Calculated properties

| compound | symmetry | case | functional | remark | vacuum work function [eV] | measured |
|---|---|---|---|---|---|---|
| Mg (11-20) | R-3m, #166 | 9.6 Å film | PBE | - | 3.59 | Mg (P63/mmc): work function = 3.68 eV (polycrystal, photoelectric) |
| W2CoB2 | Immm | (100) surface, 4.7 Å film | PBEsol | - | 4.67 | - |
| InBAlAs3 (100) | Imm2, #44 | 5.7 Å film | PBEsol | - | 4.65 | - |
| BiGa (001) | P4/nmm, #129 | 14.1 Å film | LDA | - | 4.57 | - |
| ZnPt3 | - | thin film exposing the (111) face, about 9 Å thick, with Li for the outermost Zn | PBE | - | 4.90 | - |
| ordered Ta0.5Nb0.5Al3 (010) | C2/m, #12 | 9.6 Å film | vdW-DF | - | 4.10 | - |
| Al2CuAg2 | - | thin film exposing the (001) face, about 9 Å thick ({110} on the underlying tetragonal axes), with Pt for the outermost Ag | PBEsol | - | 4.70 | - |
| MoWNb (11-20) | P3m1, #156 | 4.5 Å film | r²SCAN | - | 4.45 | - |
| ordered PdGe0.5Si0.5 (110) | P4/mmm, #123 | 8.6 Å film | PBE | - | 4.50 | - |
| Sn2In2Au (001) | C2/m, #12 | 19.1 Å film | WC | - | 4.01 | - |
| PbSi3CGe3 (010) | Cm, #8 | 11.5 Å film | PBEsol | - | 4.38 | - |
| 4H hexagonal Ag (0001) | - | 7.0 Å film | PBE | - | 4.59 | Ag (Fm-3m): work function = 4.6 eV |
| Zr3Al | - | (111) film, about 8 Å thick, with Mg for the outermost Al | PBE+rVV10L | - | 4.19 | - |
| WP2 (010) | Cmc21, #36 | 5.6 Å film | PBE | - | 5.05 | - |
| gamma-Ni (111) | - | 5.9 Å film | LDA | - | 5.49 | work function = 5.35 eV (fcc, (111) face) |
| Zn2CuNi (110) | P4/mmm, #123 | 7.7 Å film | PBE | - | 4.49 | - |
| PdSi (001) | P213, #198 | 7.3 Å film | PBEsol | - | 4.63 | - |
| NiFeB2 (100) | Pmn21, #31 | 7.7 Å film | PBE | doubtful | 5.09 | - |
| SnZrPtSe6 | - | indium incorporated on the tin sublattice in a sheet, 1 in 4 | PBEsol | - | 5.74 | - |
| CSi3 (11-20) | P3m1, #156 | 10.1 Å film | r2SCAN+rVV10 | - | 4.69 | - |
| rutile-type IrO2 (110) | - | 6.3 Å film | r2SCAN+D3(BJ) | - | 5.99 | - |
| Fe3Co | - | (010) film, about 8 Å thick ({110} on the underlying cubic axes) | r²SCAN | - | 4.89 | - |
| L12 PdNi3 (111) | - | 8.4 Å film | PBE | - | 5.02 | - |
| AlTh2 (101) | I4/mcm, #140 | 6.7 Å film | r²SCAN | - | 3.14 | - |